| formula | space group | system | functional | remark | result | lab value |
|---|---|---|---|---|---|---|
| zinc-blende ZnSe | F-43m | - | B3LYP | - | calculated least direct gap 2.34 eV | band gap = 2.7 eV (zincblende, 298 K) |
| hcp Zn | P63/mmc | - | HSEsol | - | Debye temperature 353 K | Debye temperature = 305 K (from elastic constants, from sound velocities) |
| rhombohedral B4C | - | with r2SCAN cell and atomic positions | PBE0 | - | calculated band gap 3.25 eV | band gap = 2.1 eV (rhombohedral, 298 K, listed as direct) |
| L12 IrMn3 | - | - | vdW-DF3-opt2 | - | formation energy -0.19 eV/atom | - |
| tetragonal InBa3S4Cl | I4/mcm, no. 140 | - | GGA-PBEsol | - | formation energy -1.84 eV/atom | - |
| AgCd2GaS4 | Pmn21 | - | vdW-DF3-opt2 | - | formation energy -0.59 eV/atom | - |
| hexagonal Pd2Ge | P-62m | - | optB88-vdW | - | formation energy -0.49 eV/atom | - |
| orthorhombic AgIO3 | Pca2_1, no. 29 | - | revTPSS | it relaxed far from the starting structure | volume 15.7 Å³/atom | volume = 15.94 Å³/atom (diffraction) |